DFT results

When Cs2AgRhF6 [Fm-3m] is calculated with r²SCAN, the V/N is 17.3 A^3/atom.

When Pt2AuGa [P4/nmm] is calculated with r²SCAN, the theoretical density is 17.61 g/cm^3, the energy relative to competing phases is 50 meV atom⁻¹, the atomisation energy per atom is 4.79 eV atom⁻¹ and the N(EF) is 0.28 per eV per atom.

We ran HSE on Cs2Sn2O3 [I-4m2] and found that its theoretical energy band gap is 2.21 eV.

We ran GGA-PBE on B2 RuTa [Pm-3m, #221] and found that its theoretical energy band gap is 0.00 eV.

When 6R-CaSi2 [R-3m] is calculated with r²SCAN, the V/N is 21.9 A^3/atom. Experimentally, CaSi2 (P-3m1) has a volume of 22.25 Å³/atom (diffraction).

When Cd2I6Mg [P-31m, #162] is calculated with DD-RSH-CAM with spin-orbit coupling, the theoretical energy band gap is 4.06 eV.

When Ba2Cl2O2Zn [I4/mmm, #139] is calculated with r²SCAN, the magnetic moment per atom is 0.00 μB per atom.

We ran r2SCAN+rVV10 on BaBe2O3 [R-3m, #166] and found that its formation enthalpy is -2.89 eV atom⁻¹.

We ran r²SCAN on FHfN [P2_13, #198] and found that its magnetic moment per atom is 0.00 μB per atom.

When Li2Te3Th [C2/m, #12] is calculated with r2SCAN+rVV10, the theoretical density is 5.94 g/cm^3, the energy relative to competing phases is 12 meV atom⁻¹ and the atomisation energy per atom is 4.14 eV atom⁻¹.

We ran r2SCAN+U on Ba2CuFeO5 [Pmc21] and found that its theoretical density is 6.20 g/cm^3, its energy relative to competing phases is 53 meV atom⁻¹ and its N(EF) is 0.15 per eV per atom.

We ran r²SCAN on GaGeRu2 [P4/mmm, #123] and found that its V/N is 13.5 A^3/atom.